crystal & symmetry & method & volume per atom [Å³/atom] & expt. \\
\hline
ZrCuGe & Pnma, orthorhombic & r2SCAN meta-GGA & 16.1 & - \\
Eu$_{2}$SiS$_{4}$ & P2$_{1}$, monoclinic & DFT (PBE) & 24.1 & Eu2SiS4 (P21/m): volume 23.94 Å³/atom (diffraction) \\